Calculated properties

a Ga$_2$Co$_2$Y(100) slab [P4/nmm] (4.0 Å film) was studied in DFT (r2SCAN), where its DOS near E$_F$ (about ±0.2 eV) equals 0.852 states/eV per atom.

a ZnAcPO(100) slab [P4/nmm] (10.2 Å film) was studied in r2SCAN+D3(BJ), where its calculated electronic band gap equals 1.3 eV.

β-TeI [C2/m] was studied in r2SCAN+D3(BJ), where its lattice parameter along the a axis equals 15.70 Å, its b-axis lattice constant equals 4.206 Å and its lattice parameter c equals 12.24 Å. Measurements on it find a = 15.383, b = 4.182, c = 11.999 Å (crystal structure determination, on the paper's own axes).

Zn$_{Hg}$ in Hg$_2$CdS$_3$ [C2] (1 in 8) was studied in rVV10, where its substitution energy equals -0.8 eV.

A (010) thin film of Ag$_2$Ba$_4$N (about 12 Å thick (on the ordered crystal's own axes), with Ca for the outermost Ba) was studied in DFT-PBEsol, where its DOS near E$_F$ (about ±0.2 eV) equals 0.834 states/eV per atom.

Within r2SCAN+D3(BJ), RbHS [P2$_1$/m] is found to have an atomic volume of 26 A^3/atom.

Within vdW-DF2, ZrKF$_5$ [Immm] is found to have a calculated electronic band gap of 6.3 eV.

Within MS-B86bl, Ni$_{Fe}$ in Al$_3$FeSi$_2$ [Pbcn] (1 in 4) is found to have a DOS near E$_F$ (about ±0.4 eV) of 0.225 states/eV per atom.